First-principles data

| compound | symmetry | system | measured | theory | remark | result |
|---|---|---|---|---|---|---|
| trigonal Ti3MoS2Se6 | P3m1 | with the lattice vectors of W3MoS2Se6 | - | LDA | - | DOS within ~0.4 eV of E_F 0.438 states/eV per atom |
| cubic WAl12 | Im-3 | - | - | PBE | - | DOS within ~0.4 eV of E_F 0.324 states/eV per atom |
| Nb3WSi2 | C2 | - | - | LAK | - | DOS within ~0.4 eV of E_F 0.627 states/eV per atom |
| W2MoReS8 | P-6m2 | - | - | GFN1-xTB (tight binding) | doubtful: it relaxed to a cell whose proportions differ from the given one's by over 8% | DOS within ~0.4 eV of E_F 0.207 states/eV per atom; arithmetic mean of the Voigt and Reuss shear moduli 24.36 GPa; Young's modulus (Voigt–Reuss–Hill average) 64.22 GPa; elastic stiffness c11 155.1 GPa; elastic stiffness c12 63.99 GPa; elastic stiffness c13 14.22 GPa |
| fcc cobalt | - | spin-polarized, FM | Co (cubic close-packed (fcc), nanocrystalline, Fm-3m): ordered moment 1.8 μB (film, 21.6 nm, for Co, 300 K, SQUID magnetometry) | MS2 | - | DOS within ~0.4 eV of E_F 0.656 states/eV per atom; spin polarisation in the vicinity of the Fermi level -49.02 %; max. atomic spin moment m_s 1.762 μ_B |
| Ru4Ir3 | P3m1 | at 6 GPa | - | WC | - | DOS within ~0.4 eV of E_F 0.852 states/eV per atom |
| HfTi7Si8 | Pm | - | - | PBEsol | - | DOS within ~0.4 eV of E_F 0.393 states/eV per atom |
| trigonal Nb3CS2 | P-3m1 | under 3 GPa pressure | - | LAK | - | DOS within ~0.4 eV of E_F 0.623 states/eV per atom |
| orthorhombic HfNbC2 | Fmmm | - | - | RPBE | - | DOS within ~0.4 eV of E_F 0.287 states/eV per atom |
| hexagonal AlB2Sb3 | P-6m2 | - | - | PBEsol+D3(BJ) | - | DOS within ~0.4 eV of E_F 0.329 states/eV per atom |
| monoclinic CrTiCN | Cm | - | - | PBEsol | - | DOS within ~0.4 eV of E_F 0.400 states/eV per atom; max. atomic spin moment m_s 1.719 μ_B |
| orthorhombic ordered MnGa0.5Al0.5 | Pmmm | ferromagnetic (001) planes stacked antiferromagnetically | - | RPBE | - | DOS within ~0.4 eV of E_F 0.885 states/eV per atom; max. atomic spin moment m_s 2.726 μ_B; energy relative to the FM-initialized state 190.4 meV per Mn atom |
| Ti8Si5Ge3 | C2/m | -3% biaxial strain in the (100) plane | - | RPBE | doubtful: the average over energy may be far from the value at the Fermi level itself, and can even change the other way | DOS within ~0.4 eV of E_F 0.551 states/eV per atom |
| trigonal ZrPtS2Se2 | P-3m1 | - | - | r2SCAN+D3(BJ) | - | DOS within ~0.4 eV of E_F 0.107 states/eV per atom |
| orthorhombic WHfIr2O8 | Pmmm | with the lattice vectors of WRuIr2O8 | - | TPSS | - | DOS within ~0.4 eV of E_F 0.388 states/eV per atom |
| L12 NiPt3 | Pm-3m | - | - | PBE+rVV10L | - | DOS within ~0.4 eV of E_F 1.464 states/eV per atom; max. atomic spin moment m_s 0.857 μ_B |
| monoclinic NbMoO4 | C2/m | - | - | r2SCAN | - | DOS within ~0.4 eV of E_F 0.278 states/eV per atom |
| hexagonal ZrCd2 | P63/mmc | with the lattice vectors of TiCd2 | - | optB88-vdW | doubtful | DOS within ~0.4 eV of E_F 1.067 states/eV per atom |
| MgMn2S4 | Fd-3m | - | - | PBE | - | DOS within ~0.4 eV of E_F 0.579 states/eV per atom; spin polarisation in the vicinity of the Fermi level -84.99 %; max. atomic spin moment m_s 1.975 μ_B |
| trigonal In6NP3Sb2 | P3m1 | -2.4% [1-100] uniaxial strain | - | PBE | doubtful: the k-mesh, or the interpolation on it, may be too coarse | DOS within ~0.4 eV of E_F 0.101 states/eV per atom |
| W2RuFe3 | Ama2 | - | - | PW91 | - | DOS within ~0.4 eV of E_F 1.150 states/eV per atom; spin polarisation in the vicinity of the Fermi level 6.16 %; max. atomic spin moment m_s 1.184 μ_B |
| hexagonal Co2Al5 | P63/mmc | under biaxial strain of +1.5% in the (0001) plane | - | r2SCAN | - | DOS within ~0.4 eV of E_F 0.273 states/eV per atom; ΔE vs. the undeformed cell 5.539 meV per atom; mean in-plane stress σ_∥ (positive = tensile) 4.385 GPa |
| tetragonal Ca3Zr2S4Te3 | I4mm | - | - | PBE | doubtful | DOS within ~0.4 eV of E_F 0.238 states/eV per atom |
| tetragonal Mn9PtNi2 | P4/mmm | - | - | LDA | not the ground state; doubtful | DOS within ~0.4 eV of E_F 0.982 states/eV per atom; spin polarisation in the vicinity of the Fermi level -0.20 %; max. atomic spin moment m_s 2.196 μ_B |
| monoclinic WTa3SeTe7 | Pm | - | - | r2SCAN+rVV10 | - | DOS within ~0.4 eV of E_F 0.495 states/eV per atom |
| orthorhombic Co2Ni3Si10 | Immm | - | - | MS2 | - | DOS within ~0.4 eV of E_F 0.166 states/eV per atom |
| orthorhombic WIr3O8 | Cmmm | - | - | LDA | - | DOS within ~0.4 eV of E_F 0.443 states/eV per atom |
| delta-molybdenum mononitride | P63mc | -4.5% [0001] uniaxial strain | - | PBE | doubtful: the average over energy may be far from the value at the Fermi level itself, and can even change the other way | DOS within ~0.4 eV of E_F 0.368 states/eV per atom |
| monoclinic Nb4TaVC2N4 | Cm | -1% [100] uniaxial strain | - | r2SCAN+rVV10 | - | DOS within ~0.4 eV of E_F 0.464 states/eV per atom |
| Co3Ni4Ge4 | P3m1 | +1% biaxial strain in the (11-20) plane | - | PBEsol | - | DOS within ~0.4 eV of E_F 0.849 states/eV per atom; ΔE vs. the undeformed cell 1.912 meV per atom; mean in-plane stress σ_∥ (positive = tensile) 2.545 GPa |
| orthorhombic TiSiTaC3 | C2221 | - | - | PBE | - | DOS within ~0.4 eV of E_F 0.399 states/eV per atom; configurational energy (Imm2 ordering taken as zero) 18.92 meV per atom |
| spinel LiTi2O4 | Fd-3m | under biaxial strain of -1.5% in the (001) plane | - | PBEsol | - | DOS within ~0.4 eV of E_F 0.333 states/eV per atom; ΔE vs. the undeformed cell 3.358 meV per atom; mean in-plane stress σ_∥ (positive = tensile) -3.225 GPa |